DFT results

## zircon-type ScAsO4 (space group I41/amd)
r²SCAN+rVV10 results
ΔE_f: -2.53 eV/atom

## Ba₂Si (space group Pnma)
r²SCAN results
ΔE_f: -0.45 eV/atom
expt.: formation enthalpy -107 kJ/mol (powder, Knudsen effusion vapour pressures)

## GaAlN₂ (space group Pna2₁)
r²SCAN+rVV10 results
ΔE_f: -1.19 eV/atom

## K2BeF4 (space group Pnma)
r²SCAN+rVV10 results
ΔE_f: -3.36 eV/atom

## Ba4SbAsO (space group I4mm)
r²SCAN+rVV10 results
ΔE_f: -1.81 eV/atom

## V₃Zn (space group Pm3̄n)
r²SCAN results
ΔE_f: -0.02 eV/atom

## Li2RuO3 (space group C2/m)
r²SCAN results
ΔE_f: -1.72 eV/atom

## NaAlP₂S₆ (space group Fdd2)
r²SCAN+rVV10 results
ΔE_f: -0.77 eV/atom

## SrCl₄ (space group P1̄)
r²SCAN results
ΔE_f: -1.70 eV/atom

## Cu₂GeSe₂S (space group Imm2)
r²SCAN results
ΔE_f: -0.31 eV/atom

## Y3NiSn3 (space group Imm2)
r²SCAN+rVV10 results
ΔE_f: -0.73 eV/atom

## YAu₂ (space group Imma)
r²SCAN results
ΔE_f: -0.83 eV/atom
expt.: YAu2 (I4/mmm): formation enthalpy -0.8768 eV/atom (high-temperature direct synthesis calorimetry)

## YNiIn2 (space group Cmcm)
r²SCAN results
ΔE_f: -0.54 eV/atom

## ScW₂ (space group Fd3̄m)
r²SCAN results
ΔE_f: 0.09 eV/atom

## Pd7Cu (space group Fm-3m)
r²SCAN results
ΔE_f: -0.03 eV/atom

## AgAsSe2 (space group R-3m)
r²SCAN+rVV10 results
ΔE_f: -0.10 eV/atom
expt.: AgAsSe2 (phase not stated): formation enthalpy -54.4 kJ/mol (298 K, EMF)

## Zr3SnN (space group Cmcm)
r²SCAN results
ΔE_f: -1.14 eV/atom

## Nb₅Sb₄ (space group I4/m)
r²SCAN results
ΔE_f: -0.37 eV/atom

## Ni4TiGeO8 (space group F-43m)
r²SCAN+U results
ΔE_f: -1.85 eV/atom

## Cu₆TaNbS₈ (space group P4̄m2)
r²SCAN results
ΔE_f: -0.72 eV/atom

## BaMn₂O₄ (space group P2₁/m)
r²SCAN+U results
ΔE_f: -2.38 eV/atom

## FeB-type HfSi
r²SCAN results
ΔE_f: -0.86 eV/atom
expt.: formation enthalpy -34 kcal/mol (298 K, listed as formation energy)

## Y₅BiTe₄ (space group Immm)
r²SCAN+rVV10 results
ΔE_f: -1.47 eV/atom

## Ni₃N (space group P6₃22)
r²SCAN results
ΔE_f: 0.03 eV/atom

## Y₄Zr₃O₁₂ (space group P1̄)
r²SCAN results
ΔE_f: -3.84 eV/atom

## Ga₃O₃(PO₄) (space group R3m)
r²SCAN+rVV10 results
ΔE_f: -2.26 eV/atom

## NaAuP (space group Cmce)
r²SCAN+rVV10 results
ΔE_f: -0.39 eV/atom

## Ca₂FeNbO₆ (space group P2₁/c)
r²SCAN results
ΔE_f: -2.87 eV/atom

## LiSc₃S₄ (space group C2/m)
r²SCAN results
ΔE_f: -2.09 eV/atom

## BaCdIn (space group C2/m)
r²SCAN results
ΔE_f: -0.52 eV/atom

## CaSeO₄ (space group I4₁/a)
HSE06+D3 results
ΔE_f: -1.79 eV/atom
expt.: CaSeO4 (phase not stated): formation enthalpy -265.25 kcal/mol (298 K)

## La₂H₃O (space group Pn3̄m)
r²SCAN+rVV10 results
ΔE_f: -1.53 eV/atom